Q: What does r2SCAN meta-GGA give for zinc-blende MgSe [F-43m] (-0.75% biaxial strain in the (110) plane)?
A: The volume is 26.0 Å³ per atom.

Q: What does PET-MAD-S 1.6 (machine-learned potential) give for CaMg$_{2}$AsBi [P3m1]?
A: The formation enthalpy is -0.89 eV per atom.

Task: estimate the DFT-LDA result for MgZnGe2As4 [I-4].
Answer: calculated electronic band gap 0.34 eV

Q: What does r2SCAN meta-GGA give for the magnesium cadmium zinc oxide MgCd$_{2}$Zn$_{4}$O$_{7}$ [R3m]?
A: The volume is 12.9 Å³ per atom.

Q: What does r2SCAN meta-GGA give for intermetallic Zr$_{2}$MgIn [Pmmm] (on the lattice of Zr2ZnIn)?
A: The electronic DOS in a window of about ±0.2 eV centered on the Fermi energy is 0.722 states/eV per atom, the average Fermi velocity is 3.208 10⁵ m/s, the direction-averaged ω$_{p}$ is 3.797 eV and the product of resistivity and electron mean free path, averaged over directions is 14.92 10⁻¹⁶ Ω m².

Q: What does BLYP give for scheelite-type HfSiO4 [I41/a]?
A: The volume is 10.2 Å³ per atom.
Experimentally, HfSiO4 (I41/amd) has a volume of 10.73 Å³/atom (diffraction).

Q: What does HSE06 hybrid DFT give for SrSiN$_{2}$ [I$\bar{4}$2d]?
A: The calculated electronic band gap is 4.65 eV.
In the lab, SrSiN2 (P21/c) shows a band gap of 4.2 eV (powder, diffuse reflectance).

Q: What does PET-MAD-S 1.6+D3(BJ) (machine-learned potential) give for the palladium platinum tin sulfide PdPtSn$_{2}$S$_{8}$ [P$\bar{1}$] (+3.6% biaxial strain in the (100) plane)?
A: The strain energy is 29.47 meV/atom and the average in-plane normal stress (+ tensile, − compressive) is 6.075 GPa.

Task: estimate the GGA-PBEsol result for L12 NiPt$_{3}$ [Pm$\bar{3}$m].
Answer: softest optical mode frequency at q = 0 (negative if unstable) 123.2 cm⁻¹

Task: estimate the MACE-MPA-0 (machine-learned potential) result for the indium aluminum phosphide InAl$_{2}$P$_{3}$ [I$\bar{4}$m2].
Answer: softest optical mode frequency at q = 0 (negative if unstable) 90.74 cm⁻¹

Q: What does DFT-LDA give for A15 Ta$_{3}$Au (+1% biaxial strain in the (001) plane)?
A: The electronic DOS in a window of about ±0.2 eV centered on the Fermi energy is 1.456 states/eV per atom, the strain energy is 4.480 meV/atom and the average in-plane normal stress (+ tensile, − compressive) is 4.632 GPa.

Q: What does GGA-PBEsol give for YTi2Fe3 [P4/mmm]?
A: The volume is 14.0 Å³ per atom.